Calculated properties

CSe2 in P42/mnm (at 1 GPa) was studied in HSE06+D3, where its calculated smallest direct gap equals 2.805 eV.
AgC6F5 in Cmcm (+2.25% shear strain between [001] and [100]) was studied in evGW@r2SCAN, where its calculated smallest direct gap equals 6.143 eV.
Within DD-RSH-CAM, TeO2 in C2/c is found to have a calculated smallest direct gap of 5.546 eV. When TeO2 (alpha-TeO2 (paratellurite), P41212) is measured, the smallest direct gap is 3.79 eV (powder, diffuse reflectance spectroscopy).
Within r2SCAN+rVV10, C9H11NS3 in P1 is found to have a calculated smallest direct gap of 3.064 eV.
Within HSE06, HfSiC2 in R3m (uniaxially strained by +2.25% along [0001]) is found to have a calculated smallest direct gap of 1.628 eV and a median optical transition energy E_med of 5.388 eV.
Within revPBE0+SOC, P2TeO8 in C2/m is found to have a calculated smallest direct gap of 4.168 eV.
Au2InGaSe2Te2 in C2 was studied in PBEsol (remark: doubtful: the gap is so narrow that the bands may be crossed or inverted), where its calculated smallest direct gap equals 0.038 eV.
Within GW (G₀W₀@r2SCAN), a sheet of HfZrTi2Se8 (-0.5% uniaxial strain in its plane, at right angles to a shortest lattice vector) is found to have a calculated smallest direct gap of 0.926 eV.
BeHg3SeTe3 in Amm2 (at 3 GPa) was studied in HSE06, where its calculated smallest direct gap equals 0.672 eV and its median optical transition energy E_med equals 4.238 eV.
antimony trihydride (SbH3) in Ama2 was studied in DD-RSH-CAM, where its calculated smallest direct gap equals 5.031 eV.
Within HSE06+D3, CdI2-type SiS2 in P-3m1 (+2.25% shear strain between [0001] and [1-100]) is found to have a calculated smallest direct gap of 2.881 eV, an E(ε) − E(0) of 0.169 meV per atom and a shearing stress (τ) of 0.123 GPa.
RbMg4Sb3 in P4/mmm (+1% uniaxial strain along [001]) was studied in AM05, where its calculated smallest direct gap equals 1.163 eV.
HfZrTi2S4Se4 in C2/m (at 2 GPa) was studied in HISS, where its calculated smallest direct gap equals 0.689 eV.
Within CAM-B3LYP, PbHg5S2Te4 in P3m1 is found to have a calculated smallest direct gap of 1.993 eV.
ordered Cd0.625Hg0.375S in P3m1 was studied in HSE06, where its calculated smallest direct gap equals 1.245 eV.
Within evGW0@r2SCAN, Ga2Al3PAs4 in Imm2 is found to have a calculated smallest direct gap of 2.122 eV.